Simulation summary

TlLuSe2 [R-3m, rhombohedral] by r²SCAN => calculated smallest valence-to-conduction band gap at the same k-point 2.341 eV
AlSb [F-43m], +1.5% biaxial strain in the (001) plane by GW (G₀W₀@LDA) => calculated smallest valence-to-conduction band gap at the same k-point 1.845 eV [measured: unstrained AlSb (F-43m): smallest direct gap 2.32 eV]
AlGa2ScN4 [Cmmm, orthorhombic] by r²SCAN => calculated smallest valence-to-conduction band gap at the same k-point 0.997 eV
zinc-blende CdSe [F-43m], +2.4% biaxial strain in the (001) plane by GW (G₀W₀@PBE) => calculated smallest valence-to-conduction band gap at the same k-point 1.111 eV [measured: unstrained CdSe (zinc blende, F-43m): band gap 1.71 eV]
cristobalite-type boron phosphate by PBE0@PBE => calculated smallest valence-to-conduction band gap at the same k-point 10.43 eV
InNaS2 [R-3m, rhombohedral] by HSE => calculated smallest valence-to-conduction band gap at the same k-point 3.078 eV
half-Heusler FeVSb by HSE => calculated smallest valence-to-conduction band gap at the same k-point 2.104 eV
GeSi3 [P3m1, trigonal], (0001) biaxial strain, ε_∥ = -3%, ε_⊥ = 0 by TASK => calculated smallest valence-to-conduction band gap at the same k-point 1.686 eV
aurous sulfide [Pn-3m, cubic], pressure: 4 GPa by rSCAN => calculated smallest valence-to-conduction band gap at the same k-point 2.238 eV
calcite-type AlBO3 [R-3c] by GW (G₀W₀@PBEsol) => calculated smallest valence-to-conduction band gap at the same k-point 8.732 eV
rock-salt PbSe [Fm-3m], +1.5% biaxial strain in the (001) plane by GGA-PBEsol => calculated smallest valence-to-conduction band gap at the same k-point 0.255 eV [measured: unstrained PbSe (rocksalt, Fm-3m): smallest direct gap 0.29 eV (300 K)]
cubic perovskite potassium magnesium trifluoride by GGA-PBEsol => calculated smallest valence-to-conduction band gap at the same k-point 7.455 eV
half-Heusler titanium nickel tin by GGA-PBEsol => calculated smallest valence-to-conduction band gap at the same k-point 1.188 eV
rhombohedral perovskite LAO by LDA => calculated smallest valence-to-conduction band gap at the same k-point 3.857 eV [measured: band gap 5.6 eV (single crystal, optical measurement)]
sphalerite-type cadmium telluride, (001) in-plane biaxial strain of +2% by B3LYP => calculated smallest valence-to-conduction band gap at the same k-point 1.699 eV [measured: unstrained CdTe (F-43m): band gap 1.5 eV (single crystal, 300 K, photoacoustic absorption edge)]
rock salt magnesia, (001) in-plane biaxial strain of -1% by GGA-PBE => calculated smallest valence-to-conduction band gap at the same k-point 4.821 eV [measured: unstrained MgO (rock salt, Fm-3m): band gap 7.83 eV]
AlIn2As3 [I-4m2, tetragonal] by GW (G₀W₀@PBE) => calculated smallest valence-to-conduction band gap at the same k-point 0.986 eV
cubic gallium(III) arsenide by HSEsol => calculated smallest valence-to-conduction band gap at the same k-point 1.323 eV [measured: band gap 1.43 eV (zincblende)]
NaCl-type calcium sulphide, +1% [001] uniaxial strain by PBEsol+D3 => calculated smallest valence-to-conduction band gap at the same k-point 3.113 eV [measured: unstrained CaS (NaCl structure, Fm-3m): smallest direct gap 5.34 eV (2 K, at X)]
AlB2N2P [I-4m2, tetragonal], (001) in-plane biaxial strain of +2.4% by HSE06@PBE => calculated smallest valence-to-conduction band gap at the same k-point 2.264 eV
AlInN2 [P3m1, trigonal] by GGA-PBE => calculated smallest valence-to-conduction band gap at the same k-point 1.000 eV [measured: Al0.5In0.5N (alloy, wurtzite, P63mc): optical gap 2.56 eV (film, sputtered on sapphire, degenerate n-type 10^20-10^21 cm-3, Burstein-Moss shifted)]
rock salt sodium bromide, pressure: 2 GPa by GW (G₀W₀@PBE) => calculated smallest valence-to-conduction band gap at the same k-point 6.830 eV [measured: NaBr (Fm-3m) at ambient pressure: band gap 7.7 eV (single crystal)]
stishovite (silicon dioxide) [P42/mnm, tetragonal], pressure: 8 GPa by GW (G₀W₀@PBEsol) => calculated smallest valence-to-conduction band gap at the same k-point 8.724 eV [measured: SiO2 (P42/mnm) at ambient pressure: optical gap 8.75 eV (single crystal, 290 K, optical absorption threshold)]
PbCdS2 [P-4m2, tetragonal], using the CdHgS2 cell parameters by MS2 => calculated smallest valence-to-conduction band gap at the same k-point 1.394 eV